DFT results

## ordered CaMgSi0.5Ge0.5 (No. 74)
HSE06 results
average distance d_avg from Si to the 9 nearest atoms: 3.005 Å

## In2GeS (1 1 0) (No. 122), slab thickness = 4.2 Å
PBEsol results
calculated direct gap E_g,dir: 1.543 eV

## HfZrZn2Ga4 (I4/mmm)
optB88-vdW results
remark: doubtful: it includes the strain energy of another functional's geometry
alloy formation enthalpy from the P4/mmm parent compounds ZrZnGa2 and HfZnGa2: 0.568 meV per atom

## Y3CeS6 (0 1 0) (No. 11), slab thickness = 3.9 Å
PBEsol+SOC results
net magnetization: 0.10 μB per atom

## Pd2Co12RhCu (No. 44)
PBEsol results
net magnetization: 1.36 μB per atom

## CsK2Cl3 (Immm)
PBEsol results
calculated direct gap E_g,dir: 4.885 eV

## TiHf2Zr3Ge2P (No. 38)
optB86b-vdW results
remark: doubtful: it includes the strain energy of another functional's geometry
ΔE_f: -0.91 eV/atom

## Ni3RuLa2Si4 (No. 115), neutral Si antisite on the Ni site (4-fold site), 30 atoms per supercell
r2SCAN results
average outward relaxation of the first-neighbor shell around the defect: 0.112 Å
largest displacement magnitude among host-lattice atoms: 0.121 Å

## Al2Fe3Si3 (No. 2), substitutional Re on the Fe site (8-fold site), site fraction 1/18
HSE06 results
calculated width of the largest electronic gap close to E_F: 0.785 eV
calculated energy gap between occupied and unoccupied states: 0.000 eV
experimental value: undoped Al2Fe3Si3 (P-1): band gap = 0.18 eV (polycrystal, Arrhenius plot of resistivity)

## BaSi4O9 (P-6c2), Ir substituting for Si (4-fold site), 1 in 8
HSE06 results
energy of substitution: 8.82 eV

## CsH4AlO2F4 (No. 15), neutral H monovacancy (site 2 of 2), 24 atoms per supercell
r2SCAN+D3(BJ)-ATM results
remark: doubtful: differences from other cells or methods may come from unequal k-meshes, smearings or other settings
largest local spin magnetic moment μ_spin: 0.417 μ_B

## GaZnRh4Sc2 (No. 123), neutral Ga monovacancy, pure-element reservoirs, 32-atom supercell
PET-OMAD-S (machine-learned potential) results
ΔE_f: 3.78 eV